{"compound": "NbNi2Al8", "space_group": "Immm", "system": "+4.5% biaxial strain in the (100) plane", "method": "GGA-PBEsol", "volume [Å³ per atom]": 15.5}
{"compound": "Ta7Mo", "space_group": "Pmmm", "method": "GGA-PBEsol", "volume [Å³ per atom]": 17.3}
{"compound": "ZnCaGe", "space_group": "No. 194", "method": "r²SCAN", "volume [Å³ per atom]": 21.7}
{"compound": "AgAlO2", "space_group": "I-42d", "observed": "AgAlO2 (P63/mmc): volume = 11.09 Å³/atom (diffraction)", "method": "r²SCAN+rVV10", "volume [Å³ per atom]": 12.5}
{"compound": "In2Pd2AgNi", "space_group": "No. 156", "system": "ε_biax = -1% in the (11-20) plane", "method": "HSE", "volume [Å³ per atom]": 16.1}
{"compound": "YBr3", "space_group": "No. 176", "system": "lattice fixed to that of CeBr3", "method": "LDA", "computed E_g^dir [eV]": 3.170}
{"compound": "RhRu3Ni2Pt2", "space_group": "No. 107", "method": "SevenNet-0 (machine-learned potential)", "volume [Å³ per atom]": 13.8}
{"compound": "Ti4AuAsN2", "space_group": "P-6m2", "method": "MS1", "volume [Å³ per atom]": 13.1}
{"compound": "Ag2Al3", "space_group": "P-3m1", "method": "r²SCAN", "crystal density [g/cc]": 5.586, "average nearest-neighbor distance ⟨d_NN⟩ [angstrom]": 2.584, "lattice parameter a [angstrom]": 4.355, "c [angstrom]": 5.368, "avg. NN distance at the Ag site (8 neighbors) [angstrom]": 2.685}
{"compound": "VNbB6", "space_group": "No. 8", "method": "MACE-MPA-0 (machine-learned potential)", "bulk modulus B_0 [GPa]": 272}
{"compound": "Pt10SeS7", "space_group": "P1", "method": "SevenNet-0 (machine-learned potential)", "volume [Å³ per atom]": 17.4}
{"compound": "Bi2GaTi3Zr3", "space_group": "No. 189", "method": "GGA-PBEsol", "volume [Å³ per atom]": 20.2}